First-principles data

The (010) facet of PaSi in Cmcm was studied in r2SCAN, where its surface formation energy equals 1.51 J m⁻². matlockite-type PbBrF was studied in HSE06+D3, where its computed smallest direct gap equals 3.54 eV, its density ρ equals 7.86 g/cm^3 and its E_hull (compound itself excluded from the hull) equals -39 meV atom⁻¹. Ga2InNi2 in P-3m1 was studied in r2SCAN, where its formation energy per atom equals -0.35 eV atom⁻¹. The (103) facet of Co2PrGe2 in I4/mmm was studied in r2SCAN, where its CH4 adsorption energy ΔE_ads in the molecular state from r2SCAN equals -0.16 eV. Within vdW-DF3-opt2, GeO in Pca21 is found to have a formation energy per atom of -1.31 eV atom⁻¹. Experimentally, GeO (phase not stated) has a formation enthalpy of -262 kJ/mol (298 K). Al2Pt2Ir3Zr in P4/mmm was studied in r2SCAN, where its net magnetic moment μ equals 0.00 μB per atom. Si: the Si(001) surface with 3 Ge added, structure 7c0ff1 was studied in our DFT code (PBEsol), where its E − E_start equals -0.96 eV. RhAgCs2Cl6 in Fm-3m was studied in r2SCAN+rVV10, where its computed VBM–CBM gap equals 1.00 eV. AcGaSi in I41md was studied in r2SCAN, where its density ρ equals 7.29 g/cm^3, its crystal binding energy relative to isolated atoms equals 4.39 eV atom⁻¹ and its density of states at the Fermi level equals 0.275 per eV per atom. Hf5Al2N8 in P-3m1 was studied in r2SCAN, where its net magnetic moment μ equals 0.00 μB per atom. Zr3Ti2Si3 in P63/mcm was studied in r2SCAN, where its formation energy per atom equals -0.89 eV atom⁻¹. The (11-21) facet of AlB2-type YB2 was studied in PBE, where its surface formation energy equals 1.93 J m⁻². GaAs, doped with 10^19.12 cm⁻³ Be and 10^20.3 cm⁻³ Sb, grown at 1000 °C with anion share 0.38 was studied in VASP (PBEsol with hybrid band edges), where its base-10 logarithm of the hole concentration per cm³ equals 19.12, its common logarithm of the compensating charge per cubic centimetre equals 15.99, its log₁₀ of the solubility C_sol in cm⁻³ equals 20.21 and its supersaturation in energy terms equals -0.314 eV. Within r2SCAN+rVV10, PbS2 in R-3m is found to have a formation energy per atom of -0.08 eV atom⁻¹. Tl2Sr3Pb2F12 in C2/m was studied in PBEsol, where its density ρ equals 6.24 g/cm^3. 12R-FeBaO3 in R-3m was studied in r2SCAN+U, where its net magnetic moment μ equals 0.50 μB per atom. Experimentally, FeBaO3 (cubic perovskite, Pm-3m) has a saturation moment per atom of 0.7 μB (powder, in a saturating field, magnetisation).